Calculated properties

Calculations on WReS3Se [P3m1] with r²SCAN+rVV10 yield a theoretical E_gap of 0.00 eV.
Calculations on zirconium tin oxide (ZrSnO₄) [P3̄m1] (+1.5% biaxial strain in the (0001) plane) with PET-OMat-S+D3(BJ) (machine-learned potential) yield an atomic volume of 14.1 Å^3/atom.
With WC, we obtain for ordered Mg₀.₂₅Zn₀.₇₅O [P3m1] (+0.8% uniaxial strain along [1-100]) a theoretical minimum vertical band gap of 1.330 eV. In the lab, Mg0.25Zn0.75O (alloy, wurtzite, P63mc) shows a band gap of 3.8 eV (film, 300 K, optical absorption).
With GGA-PBE, we obtain for the Mg-Au-Sn compound MgAuSn [F4̄3m] (on the lattice of MgCuSn) a C44 of 36.26 GPa, a Poisson's ratio (Hill) of 0.380, a polycrystalline longitudinal sound velocity of 4.227 km s⁻¹, a shear sound speed (polycrystalline) of 1.862 km s⁻¹ and a θD from the mean sound velocity of 229.3 K.